Computed values

According to DFT-LDA, InSb3Se3Te3 (Cm) has a computed energy gap of 0.00 eV.
According to HSE, Ga2TeS (P-6m2) (+0.75% biaxial strain in the (0001) plane) has a computed energy gap of 0.67 eV.
At the GGA-PBE level, Sr2SiMnO6 (P-3m1) (remark: not the ground state) shows a computed energy gap of 1.51 eV.
According to GGA-PBEsol, Pt10Tl2AsP (Pmmm) (-2.4% axial strain in the [100] direction) has a computed energy gap of 0.00 eV.
According to GGA-PBEsol, hafnium zirconium titanium selenide (HfZrTi2Se8) (P422) has a computed energy gap of 0.00 eV.
According to PBE0, yttrium niobium oxide (YNbO4) (P-4m2) has a computed energy gap of 3.85 eV. As measured, YNbO4 (C2/c) has a band gap of 4.1 eV.
According to GGA-PBE, the Cu-Al compound Cu3Al5 (Pm) (under biaxial strain of -3.6% in the (001) plane, other dimensions fixed) has a computed energy gap of 0.00 eV.
At the GGA-PBE level, indium copper oxide (InCuO) (Aem2) (-3% strain along [100], no Poisson relaxation) shows a computed energy gap of 0.00 eV.
At the GGA-PBEsol level, Li2HOI (Pnma) shows a computed energy gap of 4.34 eV.
According to HSE06@PBE, ordered Mg0.5Cd0.5Cl2 (P2/m) has a computed energy gap of 5.16 eV.
According to HSE06@PBE, ordered Mg0.75Zn0.25O (P-43m) ((001) in-plane biaxial strain of -1.5%) has a computed energy gap of 4.32 eV.
According to GGA-PBEsol, ZrTi2 (P6/mmm) (+0.5% biaxial strain in the (0001) plane) has a computed energy gap of 0.00 eV.
According to GGA-PBE, SnGe2SiO8 (P3) (at 10 gigapascals) has a computed energy gap of 3.19 eV.
At the DFT-LDA level, ordered PbS0.5Se0.5 (R-3m) ((0001) in-plane biaxial strain of -1.5%) (remark: doubtful: the gap is so narrow that the bands may be crossed or inverted) shows a computed energy gap of 0.12 eV. In the lab, unstrained PbS0.5Se0.5 (alloy, Fm-3m) shows a band gap of 0.33 eV (300 K).
At the GGA-PBE level, PbGeSiO6 (P2) shows a computed energy gap of 1.46 eV.
At the r²SCAN level, InBAlN3 (P21) shows a computed energy gap of 2.79 eV.
According to HSEsol, La2Sb2TeSe (P21/m) (at 3 gigapascals) has a computed energy gap of 0.00 eV.
At the r²SCAN level, ordered Ge0.5Si0.5O2 (I-4m2) (cell parameters taken from ZrSiO4) shows a computed energy gap of 1.96 eV.
According to BLYP, orthorhombic perovskite KNbO3 (initial space group Amm2) has a computed energy gap of 2.15 eV.
According to r²SCAN, Pt5RuGe2Si (Pm) (+1% biaxial strain in the (100) plane) has a computed energy gap of 0.00 eV.
According to HSE06@PBE, a sheet of MoSe2 (on the lattice of MoS2) has a computed energy gap of 1.83 eV.
According to HSE06@PBE, ordered Cd0.75Hg0.25Te (P-43m) ((001) in-plane biaxial strain of +2%) has a computed energy gap of 1.02 eV. Measurements on Cd0.75Hg0.25Te (alloy, F-43m) find an optical gap of 1.15 eV (film, electrodeposited as x = 0.72, annealed at 300 C with Hg loss, optical absorption).
At the GW (G₀W₀@PBE) level, 2H-WSSe (P63mc) shows a computed energy gap of 1.14 eV. In experiments on WSSe (P3m1), the optical gap is 1.9 eV (film, 1 layer, 0 K, photoluminescence).
At the HSE06@PBE level, ordered Sn0.125Si0.875C (P3m1) shows a computed energy gap of 1.47 eV.